Calculated properties

Nb$_{3}$B$_{4}$ (Immm), under biaxial strain of -2.4% in the (100) plane, other dimensions fixed by r2SCAN (remark: without LO-TO splitting) -> highest optical phonon frequency at Γ 831 1/cm
monoclinic Ga2S3 (Cc), at 2 GPa by PBEsol (remark: without LO-TO splitting) -> highest optical phonon frequency at Γ 399 1/cm; vs experiment: Ga2S3 (Cc) at ambient pressure: highest zone-centre phonon = 411 cm⁻¹ (powder, infrared spectroscopy)